With PET-OMAD-S (machine-learned potential), we obtain for wurtzite GaP (P63mc) (+1.2% biaxial strain in the (10-10) plane) an E$_{strained}$ − E$_{unstrained}$ of 2.946 meV per atom and an average in-plane stress (σ$_{xx}$ + σ$_{yy}$)/2 (tensile > 0) of 1.902 GPa.

With SevenNet-0 (machine-learned potential), we obtain for Nd$_2$BiO$_2$ (I4/mmm) (remark: without LO-TO splitting) a highest optical phonon frequency at Γ of 384 cm-1.

Calculations on SrYNO (P4/mmm) with DFT (r2SCAN) yield a harmonic mean of the directional hole effective masses of 0.369 mₑ.

Calculations on Zr$_4$LiCu (Cmmm) with DFT (r2SCAN) yield a density of electronic states g(E) within roughly 0.2 eV on either side of the Fermi level of 0.574 states/eV per atom.

Calculations on delta′-NbN (P63/mmc) (+0.5% biaxial strain in the (11-20) plane) with DFT-LDA yield a cell volume per atom of 10 Å³/atom. Measurements on unstrained NbN (P63/mmc) find a volume of 10.55 Å³/atom (diffraction).

Calculations on Ga$_4$Al$_3$N$_7$ (R3m) with hybrid DFT (HSE06) yield a calculated VBM–CBM gap of 3.6 eV.

With SevenNet-0 (machine-learned potential), we obtain for CsNaCrCl$_6$ (P312) (on the lattice of CsNaMoCl6) (remark: doubtful: it relaxed to a cell whose proportions differ from the given one's by over 8%; without LO-TO splitting) a highest optical phonon frequency at Γ of 305 cm-1.

With hybrid DFT (HSE06), we obtain for perovskite YGaO$_3$ a cell volume per atom of 11 Å³/atom.

Calculations on InGeCrF$_6$ (P3) (+1.5% uniaxial strain along [11-20]) with TPSSh yield a maximum local spin moment of 2.847 μ_B.

Calculations on Rb$_2$PdHg$_2$Cl$_8$ (C2/m) with DFT (PBEsol) yield a static relative permittivity of 9.

With r²SCAN+D3(BJ)-ATM, we obtain for In$_5$GaAs$_3$PSb$_2$ (P1) (remark: doubtful: the gap is so narrow that the bands may be crossed or inverted) a calculated VBM–CBM gap of 0.1 eV.

With DFT (PBEsol), we obtain for Nb$_3$VCN$_2$ (Immm) an incompressibility of 281 GPa.

Calculations on Rb$_2$LiTeH (P4/mmm) with hybrid DFT (HSE06) yield a formation energy from the elements of -0.6 eV/atom.

Calculations on wurtzite CdS (P63mc) (-0.5% uniaxial strain along [1-100]) with DFT (r2SCAN) (remark: without LO-TO splitting) yield a highest optical phonon frequency at Γ of 297 cm-1. As measured, CdS (F-43m) has a highest zone-centre phonon of 246 cm⁻¹ (film, 4.1 nm, 100 K, in situ resonant Raman).

Calculations on ordered Mg$_{0.5}$Cd$_{1.5}$Pd (P6/mmm) with hybrid DFT (HSE06) yield an incompressibility of 77 GPa.

Calculations on ZrNi$_6$Al (P4/mmm) (+3% biaxial strain in the (110) plane) with DFT-LDA yield a density of electronic states g(E) within roughly 0.2 eV on either side of the Fermi level of 0.793 states/eV per atom.

Calculations on Al$_2$Ge$_2$O$_7$ (C2/m) with SevenNet-0 (machine-learned potential) (remark: without LO-TO splitting) yield a highest optical phonon frequency at Γ of 1070 cm-1.

Calculations on SnPbSi2O8 (Cmmm) with DFT (r2SCAN) yield a ρ of 6.875 g/cm3, a ⟨d$_{NN}$⟩ of 1.841 angstrom, a lattice parameter a of 6.326 angstrom, a b of 6.514 angstrom, a unit-cell parameter c of 5.979 angstrom and a ⟨d⟩ from the Pb site to its 6 NNs of 2.120 angstrom.

With HSE06+D3, we obtain for Li2TeIBr5 (Cm) (+1% uniaxial strain along [100]) a maximum first-shell bond length around iodine of 3.043 angstrom and an average strain perpendicular to the loading direction of -0.239 %.

With DFT (r2SCAN), we obtain for LaMnSbO$_6$ (P312) (-3% biaxial strain in the (10-10) plane, other dimensions held) a net magnetization of 0.3 μB per atom.

With DFT (r2SCAN), we obtain for CaY2O4 (Cmcm) a formation energy from the elements of -3.6 eV/atom.

Calculations on HgIn$_4$As$_4$S (R3m) (on the lattice of HgIn4P4S) with DFT (r2SCAN) yield a ⟨d$_{NN}$⟩ of 2.528 angstrom and a ⟨d⟩ from the As site to its 4 NNs of 2.561 angstrom.

Calculations on KNaTeCl$_6$ (P312) with DFT-LDA (remark: doubtful: it includes the strain energy of another functional's geometry) yield a formation energy from the elements of -1.3 eV/atom.

Calculations on MAX-phase V$_2$GaC (+1.2% uniaxial strain along [11-20]) with DFT (r2SCAN) yield a density of electronic states g(E) within roughly 0.2 eV on either side of the Fermi level of 0.564 states/eV per atom, an E$_{strained}$ − E$_{unstrained}$ of 1.526 meV per atom and an applied uniaxial stress (σ > 0 for tension) of 3.468 GPa.